Crystal & Symmetry & Theory & Volume [Å³/atom] & experiment \\
\hline
Tl$_2$Hg$_3$Se$_4$ & C2/c & HSEsol & 27.6 & volume = 27.26 Å³/atom (293 K, diffraction) \\